{"compound": "Mg2Cd2Se3Te", "space_group": "P3m1", "system": "(11-20) surface, 4.4 Å film", "method": "RPBE", "conduction band minimum below the vacuum level [eV]": 3.11}
{"compound": "t-ZrO2", "system": "(100) facet, 7.2 Å thick film", "method": "hybrid DFT (HSE06)", "conduction band minimum below the vacuum level [eV]": 1.96, "measured": "ZrO2 (phase not stated): electron affinity 2.4 eV"}
{"compound": "Sb4Se5S", "system": "sheet", "method": "HSE03", "conduction band minimum below the vacuum level [eV]": 4.57}
{"compound": "C", "space_group": "Fd-3m", "system": "(111) facet, hydrogen-terminated film, 12.3 Å thick", "method": "PW91", "conduction band minimum below the vacuum level [eV]": 0.84}
{"compound": "fluorite CdF2", "system": "(111) facet, 12.7 Å thick film", "method": "PBE0@PBE", "conduction band minimum below the vacuum level [eV]": 4.55, "measured": "CdF2 (fluorite, Fm-3m): electron affinity 4 eV (single crystal, photoemission yield)"}
{"compound": "β-Ga2O3", "system": "(100) facet, 6.1 Å thick film", "method": "PBE+D4", "conduction band minimum below the vacuum level [eV]": 5.02, "measured": "electron affinity 4 eV (single crystal, (100) face, photoemission spectroscopy)"}
{"compound": "AlSr3N3", "space_group": "P63/m", "system": "(0001) facet, 13.3 Å thick film", "method": "HSE06@PBE", "conduction band minimum below the vacuum level [eV]": 2.61}
{"compound": "PbFCl", "space_group": "P63/mmc", "system": "(11-20) surface, 6.4 Å film", "method": "DFT (PBE)", "conduction band minimum below the vacuum level [eV]": 2.87}
{"compound": "AlIn2PAs2", "space_group": "Cm", "system": "(010) facet, 8.4 Å thick film", "method": "PBEsol+D3(BJ)", "conduction band minimum below the vacuum level [eV]": 3.85}
{"compound": "ZnMgO2", "space_group": "P3m1", "system": "(11-20) facet, 8.2 Å thick film", "method": "DFT (PBE)", "conduction band minimum below the vacuum level [eV]": 3.67}
{"compound": "AsSbSe2Te", "space_group": "R3m", "system": "2D sheet, 3-layer", "method": "HSE06@PBE", "remark": "doubtful", "conduction band minimum below the vacuum level [eV]": 4.71}
{"compound": "zinc-blende CdSe", "space_group": "F-43m", "system": "(110) surface, 4.3 Å film", "method": "HSE06@PBE", "conduction band minimum below the vacuum level [eV]": 3.56, "measured": "CdSe (hexagonal, P63mc): electron affinity 4.95 eV"}
{"compound": "delta-GaSe", "space_group": "P63mc", "system": "sheet, 3 layers", "method": "PBEsol+D3(BJ)", "conduction band minimum below the vacuum level [eV]": 4.03, "measured": "GaSe (phase not stated): electron affinity 3.35 eV"}
{"compound": "low cristobalite (SiO2)", "system": "(001) facet, 7.1 Å thick film", "method": "DFT (PBE)", "conduction band minimum below the vacuum level [eV]": 4.55, "measured": "SiO2 (amorphous): electron affinity 0.9 eV (300 K, approximate)"}
{"compound": "MoWS3Se", "space_group": "Cm", "system": "2D sheet, 2-layer", "method": "PBE+D3(BJ)", "remark": "doubtful", "conduction band minimum below the vacuum level [eV]": 4.51}
{"compound": "BaTeO3", "space_group": "P21/m", "system": "(001) surface, 13.5 Å film", "method": "HSE06@PBE", "conduction band minimum below the vacuum level [eV]": 2.18}